Computed values

| compound | space group | system | functional | remark | result | measured |
|---|---|---|---|---|---|---|
| Be4CoAl | F-43m | Ni_Co, 1 in 8 | r2SCAN+rVV10 | - | calculated width of the largest electronic gap close to EF 0.389 eV; calculated E_LUMO − E_HOMO 0.000 eV | - |
| Cd4Hg3S6Se | R3m | neutral Hg vacancy (next to 1 S and 3 Se), 42-atom cell, from the pure elements | r2SCAN meta-GGA | - | formation energy E_f 2.28 eV | - |
| Zr2Ta2Rh(110) | I4/mmm | 9.4 Å film | r2SCAN meta-GGA | - | mean NN distance 2.717 Å; film thickness (nucleus to nucleus) 7.086 Å; minimum interatomic distance 2.677 Å | - |
| Sc2RuZn4 | P4/nmm | Ga_Zn, 1 in 16 | r2SCAN meta-GGA | - | substitution energy -0.37 eV | - |
| Mg4N2HF | Imma | - | r2SCAN meta-GGA | - | median photon energy of the optical transitions 7.292 eV | - |
| LiSrHTa2O7 | Ama2 | - | r2SCAN meta-GGA | - | a 5.562 Å; length of lattice vector b 5.532 Å; unit-cell parameter c 18.74 Å | a = 5.552, b = 5.525, c = 18.774 Å (powder, Rietveld refinement, on the paper's own axes) |
| Ag2In2GeO6 | C2/m | - | r2SCAN+D3(BJ)-ATM | - | effective mass of electrons 0.39 m_0 | - |
| Pd3Ni | I4/mmm | Co_Ni, 1 in 8 | GGA-PBEsol | - | a 3.792 Å; unit-cell parameter c 7.605 Å; avg. dopant–NN distance (12 neighbors) 2.678 Å; change in cell volume per atom 0.048 % | - |
| ZrSnPt3Se10 | P3m1 | Br substituting for Se (site 7 of 10), 1 in 30 | r2SCAN+D3(BJ) | - | D(E) averaged from about 0.4 eV below to about 0.4 eV above EF 0.232 states/eV per atom | - |
| ZnInPO | Pmc21 | - | r2SCAN+D3(BJ) | - | D(E) averaged from about 0.4 eV below to about 0.4 eV above EF 0.076 states/eV per atom | - |
| IrBiP(010) | P21/c | 9.4 Å film | DFT-LDA | - | E_vac − EF 4.83 eV | - |
| RuNiSi | P3m1 | Pt_Ru (next to 5 Ni, 3 Ru and 6 Si), 25% Pt | HISS | - | D(E) averaged from about 0.4 eV below to about 0.4 eV above EF 0.315 states/eV per atom | - |
| lutetium polonide (LuPo) | Fm-3m | Zr_Lu, 1 in 16 | vdW-DF2 | - | D(E) averaged from about 0.4 eV below to about 0.4 eV above EF 0.801 states/eV per atom | - |
| TiTaO4 | - | film, in (010) orientation,, about 11 Å thick (on the ordered crystal's own axes), with S for the outermost O | GGA-PBEsol | - | E_vac − EF 5.18 eV | - |
| TbRuGa3 | Pm-3m | Ag substituting for Ru, 1 in 6 | GGA-PBEsol | doubtful | substitution energy 0.90 eV | - |
| cotunnite hafnium oxide | Pnma | W_Hf, 1 in 8 | r2SCAN+rVV10 | - | total magnetization of the cell 2 μ_B; largest atomic spin magnetic moment 1.021 μ_B | - |
| Sc2InSe | R-3m | Sn_In, 1 in 7 | DFT-LDA | - | D(E) averaged from about 0.4 eV below to about 0.4 eV above EF 0.503 states/eV per atom | - |
| Pt6Ge3Si | C2/m | Pd_Pt (next to 3 Ge, 5 Pt and 2 Si), 1 in 18 | r2SCAN+SOC | doubtful: it includes the strain energy of another functional's geometry | substitution energy -0.15 eV | - |
| Hf3Pt2PdZnIn2(010) | Amm2 | 19.3 Å film | HSE06 hybrid DFT | - | calculated energy gap 0.00 eV | - |
| VGeO4 | I-4 | - | r2SCAN+D3(BJ) | - | largest atomic spin magnetic moment 0.798 μ_B | - |
| GaAl2PAs2(001) | Immm | 22.7 Å film | r2SCAN+D3(BJ) | - | calculated energy gap 0.00 eV | - |
| USbAsO6 | Cm | 2D sheet, 1 layer | HISS | - | calculated lowest direct band-gap energy E_dir 4.603 eV | - |
| MgCN2 | I-42d | (110) surface, 15.8 Å film | HISS | doubtful: the cells may differ in a second way, such as a distortion that only some of them made, so their differences needn't come from the stated change | calculated lowest direct band-gap energy E_dir 6.002 eV | - |
| In4AlN5(100) | I-4m2 | 5.1 Å film | PBEsol+D3(BJ) | doubtful: the cells may differ in a second way, such as a distortion that only some of them made, so their differences needn't come from the stated change | calculated energy gap 0.38 eV | - |
| FePt2Ni | P4mm | - | GAM | - | D(E) averaged from about 0.4 eV below to about 0.4 eV above EF 1.017 states/eV per atom; electron spin polarization in an energy window around EF -51.59 %; largest atomic spin magnetic moment 3.063 μ_B | - |
| MgScHf | - | (100) film, about 8 Å thick, with Ag for the outermost Mg | HSE06 hybrid DFT | - | E_vac − EF 3.37 eV | - |
| MgV2O5 | Cmcm | Cd_V, 8.33% Cd | GGA-PBEsol | - | total magnetization of the cell 9 μ_B; largest atomic spin magnetic moment 0.720 μ_B | - |
| GaAl3P3As | Amm2 | As_Al[0] (next to 4 P), 32-atom cell, from the pure elements | PET-OMat-S (machine-learned potential) | - | formation energy E_f 2.50 eV | - |
| CeP2 | P21/c | - | PBEsol+SOC | - | magnetization M 0.09 μ_B/atom | - |
| MnPt2Se6 | - | sheet | HSE06 hybrid DFT | - | electron affinity 4.91 eV | - |
| In4Ga2N5As | P1 | Si substituting for Ga (4-fold site), 1 in 4 | HSEsol | - | D(E) averaged from about 0.4 eV below to about 0.4 eV above EF 0.080 states/eV per atom | - |
| Zn2ZrGe2(001) | Cmcm | 7.6 Å film | MS-B86bl | doubtful: it includes the strain energy of another functional's geometry | γ_surf 1.25 J m⁻² | - |